First-principles data

| crystal | symmetry | system | functional | result | experiment |
|---|---|---|---|---|---|
| zinc silicon nitride (ZnSiN2) | R3m, rhombohedral | ε_biax = -4.5% in the (0001) plane | GW (G0W0@PBE) | computed bandgap 1.88 eV | - |
| Bi2Mg2Ba | C2/m, monoclinic | - | GGA-PBEsol | atomic volume 33.3 Å³/atom | Bi2Mg2Ba (P-3m1): volume 33.63 Å³/atom (diffraction) |
| D022 vanadium trialuminide | - | uniaxial [110] strain of -2.4%, laterally clamped | r²SCAN | mean carrier speed at the Fermi energy 2.283 10⁵ m/s; strain energy 8.981 meV/atom; σ_uniaxial (tensile > 0) -8.622 GPa | - |
| MoTi | Pm-3m, cubic | - | GGA-PBEsol | atomic volume 15.3 Å³/atom | - |
| ordered Ga0.5Al0.5P | R3m, rhombohedral | in the InAlP2 lattice | LDA | electron effective mass m* 0.10 m0 | - |
| hexagonal close-packed yttrium | - | - | r²SCAN | incompressibility 41 GPa | bulk modulus 41 GPa (293 K, adiabatic) |
| ordered In0.5Ga0.5N | P-4m2, tetragonal | -2.4% [001] uniaxial strain | SevenNet-0 (machine-learned potential) | strain energy 2.723 meV/atom; σ_uniaxial (tensile > 0) -2.500 GPa | - |
| ordered Cd0.5Zn0.5S | P3m1, trigonal | - | GGA-PBEsol | incompressibility 67 GPa | - |
| RuTiWTa | F-43m, cubic | - | MACE-MPA-0 (machine-learned potential) | polycrystalline longitudinal elastic wave velocity v_l 5.281 km s⁻¹; S-wave velocity of the polycrystalline material 2.407 km s⁻¹; Debye temperature derived from elastic moduli 321.6 K | - |
| ScInN2 | R-3m | - | GGA-PBEsol | atomic volume 11.9 Å³/atom | - |
| SnB3 | R-3m, rhombohedral | - | LDA | E_form 0.57 eV atom⁻¹ | - |
| aluminium antimonide (AlSb) | - | +3% [110] uniaxial strain | GGA-PBEsol | incompressibility 51 GPa | unstrained AlSb (F-43m): bulk modulus 58.2 GPa |
| Zn2SSe | P3m1 | -1.5% biaxial strain in the (0001) plane | PBE+D3(BJ) | computed direct band gap 1.536 eV | - |
| GaBAs2 | P-4m2, tetragonal | ε_biax = +1% in the (001) plane | GGA-PBE | strain energy 1.875 meV/atom; average in-plane normal stress (+ tensile, − compressive) 1.632 GPa | - |
| 2H-LiNbS2 | P63/mmc | -0.5% uniaxial strain along [0001] | PET-MAD-S 1.6 (machine-learned potential) | strain energy 0.150 meV/atom; σ_uniaxial (tensile > 0) -0.631 GPa | - |
| fluoroperovskite caesium calcium fluoride | - | P = 4 GPa | LDA | atomic volume 16.5 Å³/atom | - |